First-principles data

With r²SCAN, we obtain for orthorhombic Cd5S3Te2 in Imm2 a lattice constant a of 4.348 Å, a lattice constant b of 21.86 Å, a lattice constant c of 6.086 Å, a density of 5.245 g/cm³ and a mean distance to the nearest neighbour of 2.602 Å.
With HSE06, we obtain for cubic Ga3AlSb4 in P-43m (under 8 GPa pressure) a calculated smallest direct gap of 1.293 eV.
Calculations on orthorhombic RbSc2Br7 in Cmmm with PBEsol yield an elastic Debye temperature of 212.9 K.
With LDA, we obtain for rhombohedral Rb3SbTe3 in R3m an electron effective mass of 0.44 electron masses.
With r²SCAN, we obtain for CaZn4O5 in I4/mmm a hole mass (harmonic mean over directions) of 1.052 m_e.
With PET-OMat-S (machine-learned potential), we obtain for monoclinic La2YRu3Si6 in C2/m an elastic Debye temperature of 279.3 K.
Calculations on tetragonal SrCd2PtPb in I4mm (at the lattice parameters of SrMg2PtPb) with r²SCAN yield a density of states within about 0.2 eV of the Fermi level of 0.499 states/eV per atom.
Experimentally, Sr2PbO4 (orthorhombic Pbam) has a band gap of 1.75 eV (powder, 300 K, UV-Vis diffuse reflectance). Calculations on tetragonal strontium orthoplumbate in I4/mmm with RS-DDH yield a calculated smallest direct gap of 3.729 eV.
Calculations on tetragonal AgZnSbO4 in I-4 (at the lattice parameters of AgZnAsO4) with HSE06 yield a calculated smallest direct gap of 2.105 eV.
Calculations on Ba2GeTe5 in Cm with PBEsol yield a volume of 35.8 Å³ per atom.
With r²SCAN, we obtain for monoclinic scandium tantalate in C2/c a formation energy of -3.43 eV per atom.
In the lab, NbSn0.3333 (alloy, Pm-3n) shows a formation enthalpy of -21.59 kJ/mol (298 K, Knudsen effusion mass spectrometry at high temperature). With rev-vdW-DF2, we obtain for cubic niobium-tin a formation energy of -0.18 eV per atom.